Simulation summary

Li3TaO4 in I-43m | HSE06 | computed largest spacing between adjacent energy levels near the Fermi level 6.039 eV | computed ε(lowest unoccupied) − ε(highest occupied) 6.039 eV; vs lab value: Li3TaO4 (alloy, Fm-3m): band gap 4.65 eV
ordered NiSe1.5S0.5, two-dimensional (2D) nanosheet | HSE06 | computed largest spacing between adjacent energy levels near the Fermi level 0.498 eV | computed ε(lowest unoccupied) − ε(highest occupied) 0.498 eV
P2 Sr1 in P21/c, #14, substitutional As on the P site (site 2 of 3), 1 out of 24 | r²SCAN+D3(BJ) | computed largest spacing between adjacent energy levels near the Fermi level 0.967 eV | computed ε(lowest unoccupied) − ε(highest occupied) 0.967 eV; vs lab value: undoped P2 Sr1 (P21/c): band gap 1.3 eV (UV-vis spectroscopy)
Ba2 Cl1 N1 in R-3m, #166, substitutional O on the Cl site, dopant: O, 25% | B3PW91 (remark: doubtful) | computed largest spacing between adjacent energy levels near the Fermi level 1.624 eV